DFT results

Within LDA, WMoRhAg in Pmmm is found to have an E_form of 0.28 eV atom⁻¹.
SrLa2AlN in P4/mmm was studied in MACE-MPA-0 (machine-learned potential), where its minimum optical phonon frequency ω_min at the Γ point (imaginary modes negative) equals 43.11 cm^-1.
ZrRuIrSi2 in I-4m2 (same cell size and shape as ZrRuCoSi2) was studied in HISS, where its near-Fermi-level density of states (DOS, window half-width ≈ 0.2 eV) equals 0.279 states/eV per atom.
Within HSE06, Zr3PdAl3Si2 in P-62m is found to have an E_form of -0.82 eV atom⁻¹.
Within PET-MAD-S 1.6 (machine-learned potential), Ir2Al3 in I4/mmm is found to have a minimum optical phonon frequency ω_min at the Γ point (imaginary modes negative) of 103.5 cm^-1.
Ge5Si3 in R3m was studied in r²SCAN, where its minimum optical phonon frequency ω_min at the Γ point (imaginary modes negative) equals 62.68 cm^-1.
Within LDA, strontium metaniobate in C2/m (remark: doubtful: it includes the strain energy of another functional's geometry) is found to have an E_form of -3.23 eV atom⁻¹.
Within r²SCAN, IrPt4 in I4/m ([110] axis strained uniaxially by -2%) is found to have a minimum optical phonon frequency ω_min at the Γ point (imaginary modes negative) of 97.06 cm^-1.
MgPSe2Br in C2/m was studied in GGA-PBEsol, where its minimum optical phonon frequency ω_min at the Γ point (imaginary modes negative) equals 38.34 cm^-1.
RbKSe in P4_2/mmc was studied in MS-B86bl, where its E_form equals -1.09 eV atom⁻¹.
Within HSEsol, La2Cu2GeAl in P-6m2 (same cell size and shape as La2Cu2GeSn) is found to have a calculated band gap of 0.00 eV.
Within GGA-PBEsol, rock-salt yttrium mononitride in Fm-3m (remark: without LO-TO splitting) is found to have a highest Γ-point phonon frequency of 183 cm^-1.
Within LDA, Rb2GeSeTe in P2_1/m (remark: doubtful: it includes the strain energy of another functional's geometry) is found to have an E_form of -0.72 eV atom⁻¹.
Within r²SCAN, KLiGeCl6 in F-43m is found to have an average volume per atom of 24.9 Å^3/atom.
MgZrO3 in Imma was studied in GGA-PBEsol (remark: without LO-TO splitting), where its highest Γ-point phonon frequency equals 779 cm^-1.
Within PET-OMat-S (machine-learned potential), WIr2Ga in P4/mmm is found to have a G_VRH of 114.9 GPa, a Young's modulus E in the Hill approximation of 299.5 GPa, a second-order elastic constant C11 of 491.8 GPa, a second-order elastic constant C12 of 127.0 GPa, a second-order elastic constant C13 of 176.0 GPa and a second-order elastic constant C33 of 356.2 GPa.
Within r²SCAN, osmium diphosphide in Pnnm (same cell size and shape as OsAs2) is found to have a calculated band gap of 0.75 eV. Experimentally, OsP2 (Pnnm) has an optical gap of 1.2 eV (at 300 K, by optical reflectance, on a polycrystal).
ScPdIn2 in P4/mmm was studied in vdW-DF3-opt1, where its average volume per atom equals 19.4 Å^3/atom.
In4N2PAs in Pm ([010]–[001] shear strain: +4.5%) was studied in HSE06, where its near-Fermi-level density of states (DOS, window half-width ≈ 0.2 eV) equals 0.092 states/eV per atom, its elastic strain energy equals 4.082 meV atom⁻¹ and its τ equals 1.485 GPa.
Within HSE06, InAl2P2N in I-4m2 is found to have a calculated minimum direct energy gap of 1.116 eV.
Within HSE06+D3(BJ), AsP7 in P1 (remark: doubtful: it includes the strain energy of another functional's geometry) is found to have an E_form of 0.04 eV atom⁻¹.
Within GGA-PBEsol, Ba2PbSnSe3S in Pm is found to have a ΘD (elastic) of 197.9 K.
Ba2GaBiO6 in Fm-3m was studied in vdW-DF2, where its average volume per atom equals 15.5 Å^3/atom.
Within r²SCAN+D3(BJ), NaCu2PSe2S2 in Fmm2 is found to have an electron effective mass of 1.38 m₀.
Na3Ba2CaP2As in Amm2 was studied in r²SCAN, where its E_form equals -1.00 eV atom⁻¹.
Al3PAsSb in P3m1 (biaxial ε∥ = +1.6%, (11-20) plane) was studied in r²SCAN, where its calculated minimum direct energy gap equals 0.907 eV.
Within rVV10, Al2S3 in C2/m (-2% biaxial strain in the (001) plane) is found to have a minimum optical phonon frequency ω_min at the Γ point (imaginary modes negative) of 57.49 cm^-1.
Within AM05, InAlSb2 in R3m (remark: doubtful: it includes the strain energy of another functional's geometry) is found to have a ΔE (vs. P-4m2 phase) of 5.36 meV atom⁻¹.
Within GGA-PBEsol, CaZrCo2 in P4/mmm (same cell size and shape as CaZrIr2) is found to have a net spin moment of 0.14 μB/atom.
Mg2GeSe4 in I-42m was studied in GGA-PBEsol, where its bulk modulus B equals 28 GPa.
Within HSE06, HfNbC2 in R3m is found to have an average volume per atom of 12.0 Å^3/atom.
Within rVV10, Br2ICl in C2/m (+3% (001) biaxial strain, out-of-plane dimension fixed) (remark: doubtful: it relaxed to a cell whose proportions differ from the given one's by over 8%; without LO-TO splitting) is found to have a highest Γ-point phonon frequency of 237 cm^-1.